First-principles data

We ran DFT (PBE) on P_S (site 2 of 4) in Mg6S4SeTe in P3m1, no. 156 (substituted fraction x = 1/16) (remark: doubtful) and found that its net spin magnetization integrated over the cell is 0.471 μB and its largest single-site spin moment (m_max) is 0.061 μB.

When Hf3TaNb2N6 in P3m1 is calculated with MACE-MPA-0 (machine-learned potential), the enthalpy of formation is -1.45 eV atom⁻¹.

When the (11-20) facet of CoPd in R-3m, no. 166 (film thickness 5.4 Å) is calculated with DFT-LDA (remark: doubtful: it includes the strain energy of another functional's geometry), the specific surface energy is 2.38 J m⁻².

We ran SevenNet-0 (machine-learned potential) on neutral V_O (next to 1 Ge and 1 Ta) in NaGeTaO5 in C2/c, no. 15 (32 atoms per supercell, pure elements as reference) and found that its formation enthalpy is 3.66 eV.

We ran hybrid DFT (HSE06) on Ir substituting for Pd in Na2PdC2 in P-3m1 (1 in 6) (remark: doubtful) and found that its computed largest Eg near the Fermi energy is 0.395 eV, its net spin magnetization integrated over the cell is 1 μB and its largest single-site spin moment (m_max) is 0.649 μB. When undoped Na2PdC2 (P-3m1) is measured, the smallest direct gap is 2.09 eV (powder, diffuse reflectance).

We ran PBE+D3(BJ) on a 2D form of Bi2O2BrCl in Imma, no. 74 (2-layer) and found that its computed energy gap is 2.40 eV.

When the (010) facet of TaW3Ag in Cm, no. 8 (film thickness 9.1 Å) is calculated with DFT (PBEsol), the ⟨dNN⟩ is 2.665 Å, the z_max − z_min of the slab's atomic positions is 7.203 Å and the minimum atomic pair distance r_min is 2.618 Å.

We ran DFT (r2SCAN) on a (110) film of NiPd (about 8 Å thick ({100} on the underlying cubic axes)) and found that its N(E) within ~0.2 eV of EF is 1.198 states/eV per atom, its near-EF spin polarization is -74.57 % and its largest single-site spin moment (m_max) is 1.058 μB.

When TiAl2 in Cmmm is calculated with SevenNet-l3i5 (machine-learned potential), the average volume per atom is 15.9 Å^3/atom. In the lab, TiAl2 (Cmmm) shows a volume of 16.09 Å³/atom (diffraction).

We ran PET-OMAD-S (machine-learned potential) on ZrTi2O in Cmmm, no. 65 and found that its average volume per atom is 14.4 Å^3/atom.

We ran DFT (PBEsol) on Hf3Ge3N4O6 in Amm2, no. 38 and found that its average volume per atom is 12.5 Å^3/atom.

When YCI in C2/m, no. 12 is calculated with PBE+D3(BJ), the N(E) within ~0.4 eV of EF is 0.253 states/eV per atom.

We ran DFT (PBEsol) on the (010) surface of Li2CuO2 in Immm (7.4 Å film) and found that its computed energy gap is 0.00 eV.

When I_S (site 2 of 4) in HgZnS2 in P2, no. 3 (doped with 8.33% iodine) is calculated with DFT (r2SCAN), the computed largest Eg near the Fermi energy is 0.225 eV and the computed energy gap between occupied and unoccupied states is 0.000 eV.

When InGa2Al3P3As3 in Cm, no. 8 is calculated with HSE06@PBE, the computed energy gap is 2.08 eV.

We ran SevenNet-l3i5+D3(BJ) (machine-learned potential) on a 2D form of In6Se5S in Cm, no. 8 (1L nanosheet) and found that its enthalpy of formation is -0.45 eV atom⁻¹.

We ran DFT (PBE) on the (100) facet of Au3CuSn4 in C2/m, no. 12 (film thickness 11.0 Å) and found that its N(E) within ~0.2 eV of EF is 0.519 states/eV per atom.

When Zn_Co (7-fold site) in Co9S8 in I4/mmm, no. 139 (substituted fraction x = 1/18) is calculated with DFT (r2SCAN) (remark: doubtful: it includes the strain energy of another functional's geometry), the substitution energy E_sub is 0.86 eV.

We ran DFT (PBE) on Nb_Mo in W5Mo2 in I4/mmm, no. 139 (doped with 25% niobium) and found that its N(E) within ~0.4 eV of EF is 0.477 states/eV per atom.

We ran DFT (PBE) on neutral V_K in orthorhombic perovskite KNbO3 (30-atom supercell) (remark: doubtful) and found that its net spin magnetization integrated over the cell is 0.210 μB and its largest single-site spin moment (m_max) is 0.024 μB.

We ran MACE-MPA-0 (machine-learned potential) on the (110) surface of Ru3Ag in P4/mmm (5.7 Å film) and found that its specific surface energy is 2.11 J m⁻².

We ran DFT-LDA on a 2D form of Hf2ZrSe6 in P-31m, no. 162 (3-layer) and found that its IP is 5.65 eV.

When the (100) facet of TiSi in Cmmm, no. 65 (film thickness 14.5 Å) is calculated with DFT (PBEsol), the N(E) within ~0.2 eV of EF is 0.635 states/eV per atom.

When the (010) facet of In2GaAlN4 in Cm, no. 8 (film thickness 8.4 Å) is calculated with BLYP (remark: doubtful: it includes the strain energy of another functional's geometry), the specific surface energy is 1.28 J m⁻².

When Sn3GeO8 in P2/m is calculated with rigid-ion Morse (force field), the average volume per atom is 11.3 Å^3/atom.

We ran DFT (PBEsol) on Hf_Sb in a sheet of GeBiSbTe4 (substituted fraction x = 1/4) (remark: doubtful) and found that its net spin magnetization integrated over the cell is 0.298 μB and its largest single-site spin moment (m_max) is 0.045 μB.

We ran DFT (PBE) on the (010) facet of In3NPAs in Cm, no. 8 (film thickness 4.0 Å) and found that its specific surface energy is 0.42 J m⁻².

We ran DFT (PBEsol) on the (010) facet of HfRuTiN3 in Imm2, no. 44 (film thickness 8.3 Å) and found that its IP is 3.69 eV.

When HfTiGeSi3 in C2, no. 5 is calculated with DFT (PBEsol), the N(E) within ~0.4 eV of EF is 0.335 states/eV per atom.

We ran HSE06@PBE on Cs2PbCdBr3Cl3 in Pmmm, no. 47 and found that its computed energy gap is 1.79 eV.

We ran SevenNet-0+D3(BJ) (machine-learned potential) on Ga3AlAs2Sb2 in P3m1 and found that its modulus of rigidity (Hill average) is 19.03 GPa, its E_Hill is 51.18 GPa, its C11 is 79.26 GPa, its C12 is 42.83 GPa, its C13 is 36.81 GPa and its C33 is 105.4 GPa.

When a neutral N vacancy (next to 6 Hf) in Hf3ZrN4 in Pm-3m (32-atom cell) is calculated with DFT-LDA, the N(E) within ~0.4 eV of EF is 0.323 states/eV per atom.